First-principles data

Compound	Symmetry	Case	Method	Remark	ω<sub>max</sub>(Γ) [cm⁻¹]	experiment
CdTe	-	+3% biaxial strain parallel to (111)	DFT (PBE)	without LO-TO splitting	128	unstrained CdTe (F-43m): highest zone-centre phonon = 141 cm⁻¹ (Raman scattering)
wurtzite InP	-	P = 0.5 GPa	PET-MAD-S 1.6 (machine-learned potential)	without LO-TO splitting	326	InP (zinc blende, F-43m) at ambient pressure: highest zone-centre phonon = 305 cm⁻¹ (single crystal, 300 K, Raman scattering)
HgTe	No. 154	P = 2 GPa	MACE-MPA-0 (machine-learned potential)	without LO-TO splitting	163	HgTe (zinc blende, F-43m): highest zone-centre phonon = 116 cm⁻¹ (film, 1.5 K, resonant Raman scattering)
InGa2AlSb4	Pm	-	PET-OMat-S (machine-learned potential)	without LO-TO splitting	298	-
BeNaSb	No. 194	-	DFT (r2SCAN)	without LO-TO splitting	532	-
trigonal Te	-	+1.5% biaxial strain parallel to (10-10)	PBEsol+D3	without LO-TO splitting	122	unstrained Te (crystalline tellurium (helical chains), P3121): highest zone-centre phonon = 144 cm⁻¹ (Raman spectroscopy)
ordered Cd<sub>0.5</sub>Hg<sub>0.5</sub>Te	No. 156	-	DFT (r2SCAN)	without LO-TO splitting	139	-
ZrTaN2	P-3m1	-	PET-OMat-S (machine-learned potential)	without LO-TO splitting	496	-